Computed values

| crystal | symmetry | case | functional | remark | theoretical band gap [eV] | experimental value |
|---|---|---|---|---|---|---|
| KSnSb | P63mc | - | MS2 | - | 0.65 | band gap = 0.54 eV (powder, diffuse reflectance) |
| InNaO | P4/mmm | biaxial ε_∥ = -1%, (001) plane | DFT-PBEsol | - | 0.00 | - |
| Ba2ZrSnO6 | P4/mmm | - | vdW-DF-cx | - | 3.08 | BaZr0.5Sn0.5O3 (alloy, Pm-3m): band gap = 4.2 eV (UV-vis diffuse reflectance at room temperature) |
| ordered Si0.5Ge0.25Sn0.25 | P3m1 | biaxial ε_∥ = -3%, (0001) plane | DFT-PBE | - | 0.00 | - |
| CuAlSSe | R3m | biaxial ε_∥ = -2.25%, (11-20) plane | DFT (LDA) | - | 0.00 | - |
| Hf3Ti2N5 | R-3m | -2.4% biaxial strain in the (0001) plane, other dimensions held | RPBE | - | 0.00 | - |
| MnRu2Co | P3m1 | at the lattice parameters of MnFe2Co | LDA (VWN) | - | 0.00 | - |
| Sr3AsCl3 | Pm-3m | - | HSE03 | - | 2.13 | - |
| MoNb2CN2 | P3m1 | - | DFT-PBEsol | - | 0.00 | - |
| WMoS2Te2 | P3m1 | - | HSE06@PBE | - | 0.65 | - |
| Ag2BiPO6 | R3 | uniaxially strained by -1.2% along [0001] | DFT (LDA) | - | 0.00 | - |
| Na2BaSi4 | Ima2 | - | HSE03 | - | 1.37 | - |
| InAl2N3 | Cm | +3% biaxial strain in (010), no Poisson relaxation | PBE0@PBE | - | 3.00 | - |
| boron nitride | Fm-3m | - | HSE06@PBE | - | 2.23 | BN (adamantine): band gap = 6.5 eV (300 K) |
| TiNbCu4 | Amm2 | - | DFT-r2SCAN | - | 0.00 | - |
| FeNbSe4 | P2/m | at 3 GPa | DFT (LDA) | - | 0.00 | - |
| ordered Sn0.75Ge0.25S | - | atomically thin sheet | HSE06@PBE | - | 1.67 | - |
| tetragonal perovskite lead titanium oxide | - | +3.6% biaxial strain in (100), no Poisson relaxation | DFT-PBE | - | 1.79 | - |
| La4LuSc3O12 | P-1 | uniaxially strained by -1% along [001] | DFT-PBEsol | - | 3.78 | - |
| TlGaBi2 | P-4m2 | at the lattice parameters of InGaBi2 | TPSS | - | 0.00 | - |
| HgZn2S2Se | Imm2 | - | DFT-PBE | - | 0.68 | - |
| AlSc2Ga3N6 | P3m1 | -1% uniaxial strain along [0001] | vdW-DF2 | - | 1.43 | - |
| palladium ditelluride | P-3m1 | under 3 GPa | rSCAN | - | 0.00 | PdTe2 (C6, P-3m1) at ambient pressure: band gap = 0 eV (a metal, no gap) |
| Sn4CdSTe4 | R3m | at the lattice parameters of Sn4GeSTe4 | DFT-PBE | doubtful: the gap is so narrow that the bands may be crossed or inverted | 0.02 | - |